crystal, symmetry, experiment, functional, result
zinc-blende MgTe, -, -, PW91, isotropic shear modulus μ (Hill approximation) 13.00 GPa; Hill Young's modulus E_H 34.73 GPa; elastic modulus C44 17.68 GPa; polycrystalline transverse sound velocity 1.896 km/s; Debye temperature from elastic constants 193.9 K
cubic calcium silicide Ca₂Si, Fm3̄m, -, SevenNet-l3i5 (machine-learned potential), isotropic shear modulus μ (Hill approximation) 18.91 GPa; Hill Young's modulus E_H 47.99 GPa; elastic modulus C11 68.88 GPa; elastic modulus C12 17.53 GPa; elastic modulus C44 15.38 GPa; Poisson's ratio ν_H in the Hill approximation 0.269
L12 Ni₃Ge, -, "C11 = 263 GPa (single crystal), C12 = 143 GPa (single crystal), C44 = 103 GPa (single crystal)", MACE-MPA-0 (machine-learned potential), isotropic shear modulus μ (Hill approximation) 84.00 GPa; Hill Young's modulus E_H 219.4 GPa; elastic modulus C11 267.7 GPa; elastic modulus C12 149.2 GPa; elastic modulus C44 106.1 GPa; Poisson's ratio ν_H in the Hill approximation 0.306
orthorhombic ordered Ge₀.₂₅Si₀.₇₅, Cmcm, -, LDA, isotropic shear modulus μ (Hill approximation) 64.15 GPa; Hill Young's modulus E_H 155.9 GPa; Poisson's ratio ν_H in the Hill approximation 0.215; empirical Vickers hardness estimate 9.687 GPa; longitudinal acoustic velocity (polycrystalline average) 7.380 km/s
orthorhombic In₅N₄As, Imm2, -, PET-MAD-S 1.6 (machine-learned potential), isotropic shear modulus μ (Hill approximation) 43.67 GPa; Hill Young's modulus E_H 115.8 GPa
rhombohedral ordered In₀.₈Al₀.₂P, R3m, -, GFN1-xTB (tight binding), isotropic shear modulus μ (Hill approximation) 26.19 GPa; Hill Young's modulus E_H 69.58 GPa; elastic modulus C11 105.4 GPa; elastic modulus C12 51.63 GPa; elastic modulus C13 44.09 GPa; elastic modulus C33 117.6 GPa
LaYTi2O6, P-3m1, -, MACE-MPA-0 (machine-learned potential), isotropic shear modulus μ (Hill approximation) 45.78 GPa; Hill Young's modulus E_H 124.4 GPa; elastic modulus C11 180.3 GPa; elastic modulus C12 116.1 GPa; elastic modulus C13 127.6 GPa; elastic modulus C33 236.0 GPa
Zn2PCl, P-6m2, -, SevenNet-l3i5 (machine-learned potential), isotropic shear modulus μ (Hill approximation) 13.24 GPa; Hill Young's modulus E_H 36.66 GPa; elastic modulus C11 66.91 GPa; elastic modulus C12 53.13 GPa; elastic modulus C13 41.03 GPa; elastic modulus C33 71.86 GPa
BaSrNbO4, I4mm, -, MACE-MPA-0 (machine-learned potential), isotropic shear modulus μ (Hill approximation) 30.92 GPa; Hill Young's modulus E_H 84.05 GPa; elastic modulus C11 195.7 GPa; elastic modulus C12 41.47 GPa; elastic modulus C13 63.70 GPa; elastic modulus C33 164.8 GPa
SrLi2Si2, I4/mmm, -, PET-OMat-S (machine-learned potential), isotropic shear modulus μ (Hill approximation) 29.95 GPa; Hill Young's modulus E_H 69.52 GPa; elastic modulus C11 64.28 GPa; elastic modulus C12 28.97 GPa; elastic modulus C13 15.97 GPa; elastic modulus C33 59.17 GPa
monoclinic intermetallic In₃CuSn, Cm, -, PET-OMat-S (machine-learned potential), isotropic shear modulus μ (Hill approximation) 3.80 GPa; Hill Young's modulus E_H 11.09 GPa; Poisson's ratio ν_H in the Hill approximation 0.461; longitudinal acoustic velocity (polycrystalline average) 2.684 km/s; polycrystalline transverse sound velocity 0.721 km/s; Debye temperature from elastic constants 84.96 K
orthorhombic ordered In₀.₇₅Al₀.₂₅As, Pmm2, -, r2SCAN+D3(BJ), isotropic shear modulus μ (Hill approximation) 32.84 GPa; Hill Young's modulus E_H 84.30 GPa; Poisson's ratio ν_H in the Hill approximation 0.284; empirical Vickers hardness estimate 4.959 GPa; longitudinal acoustic velocity (polycrystalline average) 4.548 km/s